First-principles data

formula  symmetry  system  method  remark  result  measured
Cl₃Si  R-3  -  r2SCAN+rVV10  -  hole effective mass (harmonic mean over directions) 2.512 m₀  -
YScInN3  Imm2  +0.75% uniaxial strain along [001]  PBEsol  doubtful  hole effective mass (harmonic mean over directions) 0.533 m₀  -
C14H14Cl2N2O4Pt  C2/c  at 6 GPa  rVV10  doubtful  hole effective mass (harmonic mean over directions) 3.453 m₀  -
YCuF6  R-3  -  HLE17  doubtful  hole effective mass (harmonic mean over directions) 4.834 m₀  -
C₉H₈ClNO₃  P-1  at 3 GPa  rVV10  doubtful  hole effective mass (harmonic mean over directions) 3.760 m₀  -
Mn2RuC6N6  P-31m  -  r²SCAN  doubtful  hole effective mass (harmonic mean over directions) 1.450 m₀  -
Ga₄GeO₁₄Si₃  R-3m  -  mBJ  -  hole effective mass (harmonic mean over directions) 1.808 m₀  -
CdMnSe₂  Cm  -0.8% biaxial strain in the (001) plane  r²SCAN  doubtful  hole effective mass (harmonic mean over directions) 0.439 m₀  -
silver tetrathioarsenate (Ag₃AsS₄)  Pmn2₁  -  r²SCAN  -  hole effective mass (harmonic mean over directions) 0.631 m₀  -
C₂N₂O  Pbca  -  N12  -  hole effective mass (harmonic mean over directions) 2.565 m₀  -
Mg₂O₈Sb₂Sr  P-3  -  PBEsol+D3(BJ)  -  hole effective mass (harmonic mean over directions) 6.143 m₀  -
C₂₂H₁₄N₂  P2₁/c  -  HSE06+D3  doubtful  hole effective mass (harmonic mean over directions) 2.477 m₀  -
LiSbSr  P6₃/mmc  -  LDA  -  hole effective mass (harmonic mean over directions) 0.176 m₀; modulus of rigidity (Hill average) 31.82 GPa; Young's modulus E in the Hill approximation 75.27 GPa; C11 92.33 GPa; C12 17.16 GPa  -
CsK5P2  P3m1  -  r2SCAN-L  doubtful  hole effective mass (harmonic mean over directions) 2.185 m₀  -
C11H13ClN2O  P-1  -  HSE06+D3  doubtful  hole effective mass (harmonic mean over directions) 5.783 m₀  -
3R-moly disulfide  R3m  +4.5% shear strain between [1-100] and [0001]  rev-vdW-DF2  -  hole effective mass (harmonic mean over directions) 0.750 m₀; E(ε) − E(0) 2.368 meV/atom; shearing stress 1.004 GPa  unstrained MoS2 (2H, P63/mmc): hole mass = 0.8 m_e (in the basal plane, 20 K, ARPES)